Computed values

When TaAu5 in C2/m, monoclinic is calculated with LDA (VWN), the density of electronic states g(E) within roughly 0.2 eV on either side of the Fermi level is 0.457 states/eV per atom.
When KTlPb2Cl6 in R3, rhombohedral (+3% isotropic strain within the (10-10) plane) is calculated with r2SCAN, the strain energy is 3.317 meV per atom and the average of the two in-plane principal stresses (tension taken as positive) is 0.548 GPa.
We ran PBEsol on RhPt5 in C2/m (+3.6% uniaxial strain along [100]) and found that its lowest zone-center optical phonon frequency (negative if imaginary) is 82.40 1/cm.
When MgZrPdCu in F-43m, cubic is calculated with rev-vdW-DF2, the density of electronic states g(E) within roughly 0.2 eV on either side of the Fermi level is 0.803 states/eV per atom and the mean carrier speed at the Fermi energy is 3.916 10⁵ m/s.
When HfTiSe4 in P2/m is calculated with r²SCAN+D3(BJ), the volume is 23.6 Å3/atom.
We ran HSE06 on Y2IrCuC in P4/mmm, tetragonal (constrained to the Y2IrAuC lattice) and found that its density of electronic states g(E) within roughly 0.2 eV on either side of the Fermi level is 0.293 states/eV per atom.
When Bi2WO6 in Aea2 (at 4 GPa) is calculated with PBEsol, the lowest zone-center optical phonon frequency (negative if imaginary) is -90.46 1/cm, the ε∞ (isotropic average) is 6.650 and the direction-averaged n(0) is 2.579.
We ran HSE06 on KGaPo2 in I4/mcm and found that its a is 8.857 Å, its lattice constant c is 7.187 Å, its ρ_calc is 6.206 g/cm3 and its nearest-neighbor distance averaged over all atoms is 2.964 Å.
When Be4IrIn in F-43m, cubic is calculated with PBEsol, the formation energy is -0.25 eV per atom.
When WNi6Sn in P4/mmm, tetragonal is calculated with HISS, the lowest zone-center optical phonon frequency (negative if imaginary) is 109.4 1/cm.
When LiTeO3F in C2/m, monoclinic is calculated with r²SCAN+D3(BJ), the volume is 14.1 Å3/atom.
When NbMoS3Se in P3m1 is calculated with LDA (remark: doubtful: it includes the strain energy of another functional's geometry), the formation energy is -1.02 eV per atom.
When ordered In0.5Ga0.125Al0.375P in I-4m2, tetragonal is calculated with PET-MAD-S 1.6+D3(BJ) (machine-learned potential), the elastic modulus C44 is 49.86 GPa, the Poisson's ratio νH in the Hill approximation is 0.283, the empirical Vickers hardness estimate is 5.674 GPa, the polycrystalline longitudinal elastic wave velocity vl is 5.620 km/s, the transverse acoustic velocity vT in polycrystalline form is 3.090 km/s and the elastic-constant Debye temperature TD is 362.6 K.
We ran r2SCAN on CaSnN2 in I-42d, tetragonal and found that its ε(0) is 13.3.
We ran PET-MAD-S 1.6 (machine-learned potential) on Sc2HfPt2 in P-3m1 and found that its elastic modulus C44 is 58.20 GPa, its Poisson's ratio νH in the Hill approximation is 0.327, its polycrystalline longitudinal elastic wave velocity vl is 4.223 km/s, its transverse acoustic velocity vT in polycrystalline form is 2.142 km/s and its elastic-constant Debye temperature TD is 261.7 K.
When Rb2InBiBrCl5 in P1 is calculated with HSE06, the average distance between each Br atom and its closest neighbour is 2.898 Å.
When ordered YPd2Al0.5Ga1.5 in Amm2, orthorhombic is calculated with HSEsol, the density of electronic states g(E) within roughly 0.2 eV on either side of the Fermi level is 0.508 states/eV per atom.
We ran PBEsol on BaMgZnSe3 in Cmcm, orthorhombic and found that its ε(0) is 15.0.
When Ge2Si in Fm-3m is calculated with HSE06 (remark: doubtful: it relaxed to a cell whose proportions differ from the given one's by over 8%; without LO-TO splitting), the highest-frequency Γ mode without LO–TO splitting is 246 1/cm.
When Hf2CSb in R-3m, rhombohedral is calculated with HSE06 (remark: doubtful: it includes the strain energy of another functional's geometry), the formation energy is -0.77 eV per atom.
When HfInSeS in R3m, rhombohedral is calculated with r²SCAN+SOC, the formation energy is -1.18 eV per atom.
When Cu2MoBr6 in R-3, rhombohedral (-1.2% isotropic strain within the (0001) plane) is calculated with PBEsol+SOC, the density of electronic states g(E) within roughly 0.2 eV on either side of the Fermi level is 0.483 states/eV per atom, the largest atomic spin magnetic moment is 1.790 μB and the maximum absolute site-resolved orbital moment m_orb is 0.060 μB.
When Ga2Ge2O7 in Fd-3m is calculated with PBEsol, the volume is 9.6 Å3/atom.
When Na4BaBi2 in R-3m, rhombohedral is calculated with PET-MAD-S 1.6 (machine-learned potential), the formation energy is -0.71 eV per atom.
When wurtzite indium(III) phosphide (-3% isotropic strain within the (10-10) plane) is calculated with r2SCAN, the theoretical minimum direct band gap is 1.200 eV. In experiments on InP (P63mc), the band gap is 1.42 eV (nanostructure, 300 K, photoluminescence).
When ordered ZnGe0.5Si0.5Sb0.5P1.5 in P1, triclinic is calculated with r2SCAN, the hole effective mass mh* harmonically averaged over directions is 0.215 mₑ.
When Al2Ga4PAs5 in Pmm2, orthorhombic is calculated with GFN1-xTB (tight binding), the transverse acoustic velocity vT in polycrystalline form is 2.574 km/s and the elastic-constant Debye temperature TD is 300.5 K.
When VPd2Zn in P4/mmm, tetragonal is calculated with r²SCAN-L, the volume is 14.2 Å3/atom.
We ran r²SCAN+rVV10 on ordered TiS0.5SeTe0.5 in P3m1, trigonal and found that its ρ_calc is 5.036 g/cm3, its nearest-neighbor distance averaged over all atoms is 2.540 Å, its a is 3.558 Å, its lattice constant c is 12.43 Å and its avg. NN distance at the Ti site (6 neighbors) is 2.574 Å.
When CsCdP in P63/mmc, hexagonal is calculated with PBEsol+D3(BJ), the volume is 30.1 Å3/atom.
We ran SCAN0 on ZnIn2SnN4 in I-4 and found that its theoretical energy gap is 1.58 eV.
When AcLu3O4Se2 in Cm, monoclinic is calculated with PBEsol, the electron effective mass is 0.44 mₑ.